Computed values

Q: What does GGA-PBEsol give for AgLiSn$_2$Br$_6$ [R3, rhombohedral]?
A: The calculated smallest direct gap is 2.515 eV.

Task: estimate the mBJ result for BeO [P6$_3$/m, hexagonal].
Answer: calculated smallest direct gap 9.303 eV
In experiments on BeO (wurtzite, P63mc), the band gap is 10.6 eV.